Computed values

HeLiBr (space group P6_3mc) / r²SCAN+rVV10 / volume: 18.3 Å³/atom
TlPbSbO3 (space group P-1) / r²SCAN+rVV10 / volume: 19.6 Å³/atom
Mg6Al2O9 (space group P-31m) / r²SCANh / volume: 9.2 Å³/atom
K2TeBr6 (space group P2_1/c) / PBE / volume: 37.5 Å³/atom; vs expt.: volume 33.61 Å³/atom (diffraction)
Sc(OH)2Br (space group Cc) / r²SCAN+rVV10 / volume: 13.8 Å³/atom
FeCl2 (space group P6_3/mmc) / r²SCAN+rVV10 / volume: 19.8 Å³/atom; vs expt.: FeCl2 (R-3m): volume 21.91 Å³/atom (diffraction)
Cs2TlAlH6 (space group C2/m), spin-unpolarized / r²SCAN / volume: 22.6 Å³/atom
CsAgZrSe3 (space group Cmcm) / PBE / volume: 29.0 Å³/atom